Simulation summary

Within vdW-DF2, PbZnP2 (space group I-42d, #122) (+3% biaxial strain in the (001) plane) is found to have a theoretical band gap of 0.00 eV.

Within SOGGA, PbS2 (space group I4/mcm, #140) is found to have a theoretical band gap of 0.00 eV.

Within BLYP, AlGa2ZnCa (space group I-4m2, #119) (-1.5% biaxial strain in the (001) plane) is found to have a theoretical band gap of 0.00 eV.

Ag2BaS2 (space group P-3m1, #164) was studied in HSE06 hybrid DFT, where its theoretical band gap equals 2.06 eV.

rock-salt InN (space group Fm-3m) (-1.6% biaxial strain in the (110) plane) was studied in DFT-LDA, where its theoretical band gap equals 0.38 eV. In experiments on unstrained InN (phase not stated), the band gap is 0.7 eV (approximate, revised value).

Within TM, BiBaBO4 (space group C2/m, #12) is found to have a theoretical band gap of 3.07 eV.

Within HISS, Ga2Au2CaSr (space group P-3m1, #164) (-1.5% uniaxial strain along [1-100]) is found to have a theoretical band gap of 0.00 eV.

Within B1WC, half-Heusler PtTiGe (space group F-43m, #216) is found to have a theoretical band gap of 1.80 eV.

Within DD-RSH-CAM, PdRb2AsP (space group P21/m, #11) (+2.4% biaxial strain in the (001) plane, other dimensions held) is found to have a theoretical band gap of 1.93 eV.

ScGe (space group Cmcm, #63) (+3% shear strain between [001] and [100]) was studied in HISS, where its theoretical band gap equals 0.00 eV.

Ga3NP2 (space group I-4m2) (-3% uniaxial strain along [001]) was studied in DFT-LDA, where its theoretical band gap equals 0.40 eV.

Hf2SrBa3SeS7 (space group P1, #1) was studied in DFT (PBEsol), where its theoretical band gap equals 2.67 eV.

Within HISS, Ti3W2Al (space group P4/mmm) is found to have a theoretical band gap of 0.00 eV.

Within HISS+SOC, 1T-SiTe2 (-2% uniaxial strain along [11-20]) is found to have a theoretical band gap of 0.00 eV.

Within BEEF-vdW, NaK3Cs2H4Br2 (space group Amm2, #38) is found to have a theoretical band gap of 2.24 eV.

Within HSE06 hybrid DFT, Ga4N3P (space group Cm) (on the lattice of Al4N3P) is found to have a theoretical band gap of 0.79 eV.

Zn3AsBr2Cl (space group Pm, #6) was studied in B1WC, where its theoretical band gap equals 2.17 eV.

AlIn2P2As (space group Cm, #8) was studied in r2SCAN meta-GGA, where its theoretical band gap equals 1.38 eV.

Within r2SCAN0, La3Au3SbP2H3 (space group R3) (on the lattice of La3Au3SbAs2H3) is found to have a theoretical band gap of 1.56 eV.

Within mBEEF, In2PN (space group P-4m2, #115) is found to have a theoretical band gap of 0.00 eV.

Within HSE12+SOC, TiTe2 (space group Pbcn, #60) is found to have a theoretical band gap of 0.00 eV. As measured, TiTe2 (P-3m1) has a band gap of 0 eV (metallic, no gap).

Within evGW@r2SCAN, LiCuAl2Te4 (space group I-4) is found to have a theoretical band gap of 2.82 eV.

Within SCAN+rVV10, AlIn3P4 (space group P3m1, #156) is found to have a theoretical band gap of 1.50 eV. As measured, AlIn3P4 (alloy, P63mc) has a band gap of 2.05 eV (nanostructure, 300 K, cathodoluminescence).

Within BEEF-vdW, FrIrF6 (space group R-3) is found to have a theoretical band gap of 0.00 eV.

Within HISS+SOC, Re3Si4 (space group I4/mmm, #139) (at 8 GPa) is found to have a theoretical band gap of 0.00 eV.

Within HISS, Sn3CSi2 (space group Imm2, #44) is found to have a theoretical band gap of 0.00 eV.

Within DFT (PBEsol), AlYGe (space group P21/m, #11) is found to have a theoretical band gap of 0.00 eV.

Nb2HfO7 (space group Pa-3, #205) (at 2 GPa) was studied in HSE06 hybrid DFT, where its theoretical band gap equals 5.38 eV.

Mg2ZnS3 (space group Cc) was studied in ωB97X, where its theoretical band gap equals 8.78 eV.

Within GW (G0W0@r2SCAN), β-Ga2O3 (space group C2/m, #12) (+2% uniaxial strain along [010]) is found to have a theoretical band gap of 4.45 eV. Experiment gives unstrained Ga2O3 (monoclinic beta, C2/m) a band gap of 4.56 eV (ceramic, UV-vis absorption).

Within vdW-DF-cx, ZnPt3Y2 (space group R-3m, #166) is found to have a theoretical band gap of 0.00 eV.

Within DFT (PBEsol), FeCa2O3 (space group P-3m1, #164) is found to have a theoretical band gap of 0.00 eV.